| Compound | Space group | Case | Theory | Result | experiment |
|---|---|---|---|---|---|
| Zn6S5Te | #8 | uniaxial strain ε = -2% along [100] | DFT-PBE | lattice parameter along the a axis 20.05 angstrom; lattice parameter b 3.974 angstrom; cell length c 6.803 angstrom; density 4.391 g/cm^3; mean distance to the closest neighbouring atom 2.368 angstrom; minimum first-shell coordination distance d_min of Zn 2.323 angstrom | - |
| WZ InP | - | - | DFT-PBEsol | lattice parameter along the a axis 4.149 angstrom; cell length c 6.811 angstrom; density 4.768 g/cm^3; mean distance to the closest neighbouring atom 2.543 angstrom; minimum first-shell coordination distance d_min of P 2.543 angstrom; longest P bond length in the first coordination shell 2.551 angstrom | InP (F-43m): density = 4.79 g/cm³ (theoretical density); InP (P63mc): a = 4.142, c = 6.801 Å (nanostructure, X-ray diffraction) |
| forsterite (Mg2SiO4) | Pnma | -4.5% uniaxial strain along [100] | DFT-PBEsol | lattice parameter along the a axis 9.734 angstrom; lattice parameter b 6.059 angstrom; cell length c 4.798 angstrom; density 3.302 g/cm^3; mean distance to the closest neighbouring atom 1.754 angstrom; minimum first-shell coordination distance d_min of Mg 1.990 angstrom | Mg2SiO4 (Pnma): a = 10.201, b = 5.984, c = 4.755 Å (diffraction, on the paper's own axes); unstrained Mg2SiO4 (orthorhombic, Pnma): density = 3.21 g/cm³ (298 K) |
| Cu2O | #224 | +2% isotropic strain within the (111) plane | DFT-PBE | lattice parameter along the a axis 4.308 angstrom; density 5.954 g/cm^3; mean distance to the closest neighbouring atom 1.864 angstrom; minimum first-shell coordination distance d_min of Cu 1.859 angstrom; longest Cu bond length in the first coordination shell 1.869 angstrom; out-of-plane strain ε⊥ for the (111) orientation -3.411 % | unstrained Cu2O (cubic, Pn-3m): a = 4.27 Å (300 K), density = 6 g/cm³ |
| LaYCuS4 | #107 | 15 GPa | DFT-PBEsol | lattice parameter along the a axis 4.040 angstrom; cell length c 14.89 angstrom; density 5.734 g/cm^3; mean distance to the closest neighbouring atom 2.406 angstrom; minimum first-shell coordination distance d_min of Cu 2.181 angstrom; longest Cu bond length in the first coordination shell 2.183 angstrom | - |
| ScGaP2O8 | P-4 | +1% biaxial strain in the (001) plane | DFT-PBEsol | lattice parameter along the a axis 5.223 angstrom; cell length c 7.673 angstrom; density 2.417 g/cm^3; mean distance to the closest neighbouring atom 1.599 angstrom; minimum first-shell coordination distance d_min of Sc 1.953 angstrom; longest Sc bond length in the first coordination shell 1.953 angstrom | - |
| Ta2O5 | #59 | uniaxial strain ε = -1.5% along [001] | DFT-PBEsol | lattice parameter along the a axis 3.853 angstrom; lattice parameter b 13.02 angstrom; cell length c 3.809 angstrom; density 7.681 g/cm^3; mean distance to the closest neighbouring atom 1.929 angstrom; minimum first-shell coordination distance d_min of Ta 1.905 angstrom | unstrained Ta2O5 (orthorhombic): density = 8 g/cm³ |
| ordered Ge2.5Si0.5N4 | #166 | -1.6% isotropic strain within the (0001) plane | DFT-PBEsol | lattice parameter along the a axis 5.674 angstrom; cell length c 14.17 angstrom; density 6.345 g/cm^3; mean distance to the closest neighbouring atom 1.890 angstrom; minimum first-shell coordination distance d_min of Ge 1.871 angstrom; longest Ge bond length in the first coordination shell 1.978 angstrom | - |
| ordered InP0.25Sb0.75 | #8 | - | DFT-PBEsol | lattice parameter along the a axis 14.91 angstrom; lattice parameter b 4.496 angstrom; cell length c 7.791 angstrom; density 5.527 g/cm^3; mean distance to the closest neighbouring atom 2.685 angstrom; interaxial angle β in the conventional cell 100.1 ° | - |
| AgSbSeTe | #156 | -2% isotropic strain within the (0001) plane | DFT-PBE | lattice parameter along the a axis 4.151 angstrom; cell length c 7.066 angstrom; density 6.871 g/cm^3; mean distance to the closest neighbouring atom 2.934 angstrom; minimum first-shell coordination distance d_min of Se 2.901 angstrom; longest Se bond length in the first coordination shell 2.939 angstrom | - |
| In2Al3BN6 | #156 | - | DFT-PBE | lattice parameter along the a axis 3.189 angstrom; cell length c 15.80 angstrom; density 4.836 g/cm^3; mean distance to the closest neighbouring atom 1.852 angstrom | - |
| ordered W0.25Mo0.75S2 | #187 | uniaxial strain ε = -1.5% along [11-20] | PBE+D3(BJ) | lattice parameter along the a axis 3.146 angstrom; cell length c 24.21 angstrom; density 5.881 g/cm^3; mean distance to the closest neighbouring atom 2.393 angstrom; minimum first-shell coordination distance d_min of W 2.399 angstrom; longest W bond length in the first coordination shell 2.411 angstrom | - |
| ordered In0.5Ga1.5O3 | #8 | -0.5% isotropic strain within the (010) plane | DFT-PBEsol | lattice parameter along the a axis 11.41 angstrom; lattice parameter b 3.180 angstrom; cell length c 6.716 angstrom; density 6.037 g/cm^3; mean distance to the closest neighbouring atom 1.880 angstrom; minimum first-shell coordination distance d_min of Ga 1.783 angstrom | - |
| CsFeGeO4 | P63 | - | PBE+U | lattice parameter along the a axis 5.666 angstrom; cell length c 9.523 angstrom | - |
| wurtzite InAs | P63mc | - | DFT-PBEsol | lattice parameter along the a axis 4.295 angstrom; cell length c 7.057 angstrom; density 5.589 g/cm^3; mean distance to the closest neighbouring atom 2.634 angstrom; shortest interatomic distance involving In 2.634 angstrom | a = 4.274 Å (wurtzite); InAs (sphalerite, F-43m): density = 5.66 g/cm³ |
| ErMn6Ge6 | #191 | - | DFT-PBE | lattice parameter along the a axis 5.177 angstrom; cell length c 8.115 angstrom | a = 5.221, c = 8.142 Å |
| Mg2SnGeO4 | #8 | - | rev-vdW-DF2 | lattice parameter along the a axis 4.385 angstrom; lattice parameter b 4.312 angstrom; cell length c 11.01 angstrom; density 4.851 g/cm^3; mean distance to the closest neighbouring atom 2.054 angstrom; interaxial angle β in the conventional cell 90.96 ° | - |
| O2-LiCoO2 | #186 | -2.25% isotropic strain within the (0001) plane | DFT-PBEsol | lattice parameter along the a axis 2.738 angstrom; cell length c 9.500 angstrom; density 5.269 g/cm^3; mean distance to the closest neighbouring atom 1.927 angstrom; minimum first-shell coordination distance d_min of Co 1.891 angstrom; longest Co bond length in the first coordination shell 1.892 angstrom | unstrained LiCoO2 (O2, P63mc): a = 2.806, c = 9.52 Å; unstrained LiCoO2 (α-NaFeO2 type, R-3m): density = 5.1 g/cm³ (theoretical (X-ray) density) |
| NaInSe2 | #166 | uniaxial strain ε = +1.2% along [1-100] | DFT-PBEsol | lattice parameter along the a axis 4.005 angstrom; cell length c 20.84 angstrom; density 5.130 g/cm^3; mean distance to the closest neighbouring atom 2.822 angstrom; minimum first-shell coordination distance d_min of Na 3.009 angstrom; longest Na bond length in the first coordination shell 3.015 angstrom | unstrained NaInSe2 (CsCl2I type, R-3m): a = 3.972, c = 20.89 Å |
| PtAgCuAl | #47 | uniaxial strain ε = +1.6% along [010] | DFT-r2SCAN | lattice parameter along the a axis 3.502 angstrom; lattice parameter b 3.961 angstrom; cell length c 4.161 angstrom; density 11.32 g/cm^3; mean distance to the closest neighbouring atom 2.643 angstrom; minimum first-shell coordination distance d_min of Pt 2.643 angstrom | - |
| tetragonal SrSnO3 | I4/mcm | +0.75% uniaxial strain along [001] | DFT-PBEsol | lattice parameter along the a axis 5.657 angstrom; cell length c 8.316 angstrom; density 6.347 g/cm^3; mean distance to the closest neighbouring atom 2.165 angstrom; minimum first-shell coordination distance d_min of O 2.054 angstrom; longest O bond length in the first coordination shell 2.079 angstrom | unstrained SrSnO3 (orthorhombic, Pnma): density = 6.56 g/cm³ (powder, X-ray density) |
| HfZr2Ta3N6 | #25 | +0.5% isotropic strain within the (010) plane | DFT-PBE | lattice parameter along the a axis 3.188 angstrom; lattice parameter b 4.483 angstrom; cell length c 9.609 angstrom; density 11.95 g/cm^3; mean distance to the closest neighbouring atom 2.231 angstrom; minimum first-shell coordination distance d_min of Ta 2.194 angstrom | - |
| Ag2InGaS4 | #82 | 4 GPa | DFT-PBE | lattice parameter along the a axis 5.742 angstrom; cell length c 10.81 angstrom; density 4.923 g/cm^3; mean distance to the closest neighbouring atom 2.362 angstrom; minimum first-shell coordination distance d_min of In 2.468 angstrom; longest In bond length in the first coordination shell 2.468 angstrom | - |
| ErPrFe2Ge4 | Immm | - | DFT-PBE | lattice parameter along the a axis 4.197 angstrom; lattice parameter b 8.800 angstrom; cell length c 15.86 angstrom | - |
| K2CO3 | #194 | uniaxial strain ε = +3% along [0001] | DFT-PBE | lattice parameter along the a axis 5.752 angstrom; cell length c 7.349 angstrom; density 2.179 g/cm^3; mean distance to the closest neighbouring atom 1.808 angstrom; minimum first-shell coordination distance d_min of K 2.727 angstrom; longest K bond length in the first coordination shell 2.898 angstrom | unstrained K2CO3 (monoclinic, P21/c): density = 2.428 g/cm³ (292 K); unstrained K2CO3 (α, P63/mmc): a = 5.7, c = 7.31 Å (823 K) |
| PbGe2SnTe5 | #156 | 1 GPa | rev-vdW-DF2 | lattice parameter along the a axis 4.237 angstrom; density 6.970 g/cm^3; mean distance to the closest neighbouring atom 2.946 angstrom; minimum first-shell coordination distance d_min of Te 2.869 angstrom; longest Te bond length in the first coordination shell 3.120 angstrom; relative volume variation -2.662 % | - |
| CoNiAl3 | #160 | - | DFT-PBEsol | lattice parameter along the a axis 2.727 angstrom; cell length c 30.90 angstrom; density 4.969 g/cm^3; mean distance to the closest neighbouring atom 2.487 angstrom; minimum first-shell coordination distance d_min of Co 2.427 angstrom; longest Co bond length in the first coordination shell 2.727 angstrom | - |
| Pt2Ni6GeSi7 | #6 | 15 GPa | DFT-PBE | lattice parameter along the a axis 5.193 angstrom; lattice parameter b 3.359 angstrom; cell length c 11.23 angstrom; density 8.571 g/cm^3; mean distance to the closest neighbouring atom 2.280 angstrom; minimum first-shell coordination distance d_min of Ni 2.194 angstrom | - |
| Sr2CaF6 | Immm | +3.6% biaxial strain in the (001) plane | DFT-PBEsol | lattice parameter along the a axis 4.142 angstrom; lattice parameter b 5.861 angstrom; cell length c 11.61 angstrom; density 3.882 g/cm^3; mean distance to the closest neighbouring atom 2.412 angstrom; minimum first-shell coordination distance d_min of F 2.364 angstrom | - |
| TiNbAlC | P-6m2 | -0.8% biaxial strain in the (0001) plane | DFT-r2SCAN | lattice parameter along the a axis 3.044 angstrom; cell length c 13.94 angstrom; density 5.335 g/cm^3; mean distance to the closest neighbouring atom 2.311 angstrom; minimum first-shell coordination distance d_min of Nb 2.188 angstrom; longest Nb bond length in the first coordination shell 2.188 angstrom | - |
| Mg4S3Te | Pm | +0.75% uniaxial strain along [010] | DFT-r2SCAN | lattice parameter along the a axis 9.696 angstrom; lattice parameter b 4.205 angstrom; cell length c 9.870 angstrom; density 2.655 g/cm^3; mean distance to the closest neighbouring atom 2.495 angstrom; minimum first-shell coordination distance d_min of S 2.440 angstrom | - |
| Sb2Se2Te | #160 | +3% isotropic strain within the (0001) plane | PBE+D3(BJ) | lattice parameter along the a axis 4.230 angstrom; cell length c 27.67 angstrom; density 6.146 g/cm^3; mean distance to the closest neighbouring atom 2.936 angstrom; minimum first-shell coordination distance d_min of Sb 2.855 angstrom; longest Sb bond length in the first coordination shell 3.034 angstrom | unstrained Sb2Se2Te (R3m): a = 4.112, c = 29.495 Å (diffraction) |